{"formula": "trigonal Ni5AgIn9 intermetallic", "sg": "#157", "xc": "HSE06", "density of states within about 0.4 eV of the Fermi level [states/eV per atom]": 0.234}
{"formula": "Y5C", "sg": "R-3m", "xc": "MACE-MPA-0 (machine-learned potential)", "remark": "without LO-TO splitting", "top optical phonon [cm-1]": 329}
{"formula": "AlTi2NbN4", "sg": "R3m", "case": "on the lattice of CrTi2NbN4", "xc": "r²SCAN", "density of states within about 0.2 eV of the Fermi level [states/eV per atom]": 0.308}
{"formula": "trigonal AgAlS2 (silver aluminum sulfide)", "sg": "#156", "case": "-0.5% [11-20] uniaxial strain", "experiment": "unstrained AgAlS2 (I-42d): band gap 3.13 eV (single crystal, room-temperature gap)", "xc": "WC", "calculated smallest direct gap [eV]": 1.744}